r2SCAN run on barium calcium nickel silicide (BaCaNi2Si2) (P4mm, tetragonal) finished: atomic volume = 23 Å3/atom
r²SCAN+rVV10 run on hafnium chromium aluminum carbide (HfCr2AlC2) (P63/mmc, hexagonal) finished: atomic volume = 12 Å3/atom
PBEsol run on intermetallic YAu2InAl (P4/nmm, tetragonal) finished: atomic volume = 21 Å3/atom
PBEsol run on Ag2ZnGeSe3Te (Cm, monoclinic) finished: atomic volume = 25 Å3/atom
MEAM (force field) run on intermetallic Fe2Co2Ni5 (C2/m, monoclinic) finished: atomic volume = 11 Å3/atom
PBEsol run on intermetallic LiYNiSn (F-43m, cubic) finished: atomic volume = 17 Å3/atom
WC run on intermetallic Mn2FeGa (P4/mmm, tetragonal) finished: atomic volume = 12 Å3/atom
r²SCAN-L run on YB12 (Fm-3m) finished: atomic volume = 8 Å3/atom; vs observed: volume 8.11 Å³/atom (diffraction)
Stillinger-Weber (force field) run on mercury zinc telluride (HgZnTe2) (P63mc, hexagonal) finished: atomic volume = 31 Å3/atom
r2SCAN run on WAu4 (I4/m), -2% uniaxial strain along [100] finished: atomic volume = 17 Å3/atom
rev-vdW-DF2 run on bismuth selenide (BiSe2) (C2/m, monoclinic), -2.4% axial strain in the [010] direction finished: atomic volume = 27 Å3/atom
r2SCAN run on HgSiSe (P3m1, trigonal), at 1 gigapascals finished: atomic volume = 23 Å3/atom
r2SCAN run on Fe2TeSeS2 (Pm, monoclinic), at 8 gigapascals finished: atomic volume = 15 Å3/atom
HSE06 run on CoPtIr2Ge2Si6 (Pm, monoclinic), (001) plane strained biaxially by -2% finished: atomic volume = 15 Å3/atom
OFR2 run on intermetallic TiAu2 (P6/mmm, hexagonal) finished: atomic volume = 17 Å3/atom; vs observed: TiAu2 (I4/mmm): volume 16.74 Å³/atom (diffraction)
PBEsol run on NaBaAgTiS4 (I-4, tetragonal) finished: atomic volume = 24 Å3/atom
r²SCAN+rVV10 run on BiAs2InSe2Te4 (Pm, monoclinic) finished: atomic volume = 29 Å3/atom
PBEsol run on intermetallic Ti2Mo (C2/m, monoclinic) finished: atomic volume = 16 Å3/atom
r2SCAN run on Mo3Hf2Ta3C8 (P2/m) finished: atomic volume = 11 Å3/atom
rVV10 run on C16H8O3 (P212121, orthorhombic) finished: atomic volume = 10 Å3/atom
PET-OMAD-S (machine-learned potential) run on Sc4AsS4 (C2/m, monoclinic) finished: atomic volume = 20 Å3/atom
r2SCAN run on intermetallic Sr2Cd3ZnGa4 (P-4m2, tetragonal) finished: atomic volume = 23 Å3/atom
rev-vdW-DF2 run on La2Te2S (R-3m, rhombohedral), (0001) plane strained biaxially by -1.5% finished: atomic volume = 34 Å3/atom
r2SCAN run on SbAl6P7 (R3m, rhombohedral) finished: atomic volume = 22 Å3/atom